{"compound": "MoNbSe4", "space_group": "P-6m2", "system": "(0001)-plane biaxial strain: -1.2%", "method": "WC", "computed band gap [eV]": 0.00}
{"compound": "cubic calcium tin oxide", "expt.": "CaSnO3 (orthorhombic perovskite): band gap = 4.4 eV", "method": "HSE06@PBE", "computed band gap [eV]": 3.53}
{"compound": "zinc-blende SiGe", "space_group": "F-43m", "expt.": "Si0.5Ge0.5 (alloy, amorphous): optical gap = 1.45 eV (film, hydrogenated a-Si,Ge:H, about 50 at.% Ge, glow discharge, Tauc plot)", "method": "HSE06", "computed band gap [eV]": 1.10}
{"compound": "InYN2", "space_group": "P4/nmm", "method": "HSE03", "computed band gap [eV]": 1.50}
{"compound": "Y3Si6N11", "space_group": "P4bm", "system": "at p = 6 GPa", "method": "GFN1-xTB (tight binding)", "computed band gap [eV]": 0.54}
{"compound": "LuLaGeI2", "system": "freestanding sheet, +2.4% in-plane biaxial strain", "method": "HSE06@PBE", "computed band gap [eV]": 0.86}
{"compound": "Sr2ZnTeO6", "space_group": "C2/m", "expt.": "band gap = 4.14 eV (powder, 298 K, diffuse reflectance)", "method": "HSE06@PBE", "computed band gap [eV]": 3.35}
{"compound": "Sr2InTaO6", "space_group": "C2/m", "expt.": "Sr2InTaO6 (P21/c): band gap = 3.84 eV (powder, diffuse reflectance)", "method": "HSE06@PBE", "computed band gap [eV]": 5.64}
{"compound": "GaInSe2", "system": "freestanding sheet", "method": "revTPSS", "computed band gap [eV]": 1.59}
{"compound": "HfZrO4", "space_group": "P-3m1", "system": "+6.75% shear strain between [1-100] and [11-20]", "method": "HSE06@PBE", "computed band gap [eV]": 5.98}
{"compound": "NaLiSiH6", "space_group": "F-43m", "system": "+0.5% uniaxial strain along [111]", "method": "PBEsol+D3(BJ)", "computed band gap [eV]": 1.45}
{"compound": "nitratine (NaNO3)", "space_group": "R-3c", "system": "+1.5% biaxial strain in the (0001) plane, other dimensions held", "method": "HSE06@PBE", "computed band gap [eV]": 5.20}
{"compound": "AlBN2", "space_group": "Cm", "method": "HSE06", "computed band gap [eV]": 3.68}
{"compound": "Al4PBi2Sb", "space_group": "Pmm2", "method": "PBEsol", "computed band gap [eV]": 0.22}
{"compound": "NbTaAgLiO6", "space_group": "R3", "method": "HSE06@PBE", "computed band gap [eV]": 4.09}
{"compound": "Al2PAs", "space_group": "P3m1", "method": "HSE06", "computed band gap [eV]": 2.01}